Cd2ZnS2Se (Cm), (010) surface, 4.0 Å film / DFT-LDA / EA: 3.94 eV
ordered W0.5Mo0.5O2Br2 (Pm), isolated sheet, layer count 1 / rev-vdW-DF2 / avg. NN distance rNN: 2.056 Å / thickness t measured between outermost atomic centres: 4.910 Å / a: 3.878 Å / unit-cell edge length b: 7.626 Å
ordered GeS0.5Se0.5 (Pmc2_1), isolated sheet, layer count 1 / HSE06@PBE / VBM depth below vacuum: 4.81 eV [expt.: GeS0.5Se0.5 (alloy, Pnma): ionisation energy 5.6 eV (XPS)]
InAl3C3 (P-6m2) / rSCAN / density of electronic states g(E) within roughly 0.4 eV on either side of the Fermi level: 0.215 states/eV per atom